With optB88-vdW, we obtain for orthorhombic CuGeO3 [Pmma] (remark: not the ground state) a max. atomic spin moment m_s of 0.001 Bohr magnetons.
Calculations on spinel Ni2GeO4 with r2SCAN meta-GGA yield a cell length a of 8.222 Å. Experiment gives Ni2GeO4 (Fd-3m) a = 8.224 Å (295 K, synchrotron powder XRD).